DFT results

Within r2SCAN+rVV10, ZrRh2S5 [P3] is found to have a mean atomic volume of 18.6 Å3/atom.

V2NbC2 [R-3m] was studied in r2SCAN meta-GGA, where its mean atomic volume equals 11.1 Å3/atom.

Within r2SCAN meta-GGA, Fe2ZnGa3Ge2 [P21/c] is found to have a mean atomic volume of 15.4 Å3/atom.

Within r2SCAN meta-GGA, Y2NbO5 [P212121] is found to have a mean atomic volume of 13.4 Å3/atom.

Within r2SCAN meta-GGA, MnTa2Mg [P4/nmm] is found to have a mean atomic volume of 17.2 Å3/atom.

Sb2S3 [R-3m] was studied in r2SCAN+rVV10, where its mean atomic volume equals 24.4 Å3/atom. Measurements on Sb2S3 (Pnma) find a volume of 24.36 Å³/atom (diffraction).

Within r2SCAN+rVV10, KP3I4 [P-1] is found to have a mean atomic volume of 35.1 Å3/atom.

Within r2SCAN+U, NiMg5CuLiO8 [Immm] is found to have a mean atomic volume of 9.1 Å3/atom.

Within r2SCAN meta-GGA, AlGa4BeCu6Sc6Li5 [P1] is found to have a mean atomic volume of 15.0 Å3/atom.

Hf3P4 [Pnma] was studied in r2SCAN+rVV10, where its mean atomic volume equals 17.8 Å3/atom.

InPtCo [Cmcm] was studied in r2SCAN meta-GGA, where its mean atomic volume equals 16.7 Å3/atom.

TiYN2 [R-3m] was studied in r2SCAN meta-GGA, where its mean atomic volume equals 11.7 Å3/atom.

B5AsN4 [P1] was studied in r2SCAN+rVV10, where its mean atomic volume equals 9.7 Å3/atom.

Within r2SCAN+rVV10, ZrSnS4 [Imma] is found to have a mean atomic volume of 23.4 Å3/atom.

Within r2SCAN+U+rVV10, TiBiO3 [P1] is found to have a mean atomic volume of 14.0 Å3/atom.

Within r2SCAN meta-GGA, Pd9FeMn3Ti3 [P-3m1] is found to have a mean atomic volume of 14.8 Å3/atom.

La4NiSb5 [P63/mmc] was studied in r2SCAN+rVV10, where its mean atomic volume equals 30.6 Å3/atom.

Within r2SCAN meta-GGA, Mn3CaO4 [I-42m] is found to have a mean atomic volume of 13.8 Å3/atom.

Within r2SCAN meta-GGA, Zn3Ag2O4 [P-42m] is found to have a mean atomic volume of 13.5 Å3/atom.

HgNaAs [F-43m] was studied in r2SCAN+rVV10, where its mean atomic volume equals 23.2 Å3/atom.

Nb3MnC [P4/nmm] was studied in r2SCAN meta-GGA, where its mean atomic volume equals 14.7 Å3/atom.

RuCuZn2 [Fm-3m] was studied in r2SCAN meta-GGA, where its mean atomic volume equals 12.9 Å3/atom.

ScBi3As4 [Pm] was studied in r2SCAN+rVV10, where its mean atomic volume equals 26.2 Å3/atom.

PdPtZn2 [P4/mmm] was studied in r2SCAN meta-GGA, where its mean atomic volume equals 14.0 Å3/atom.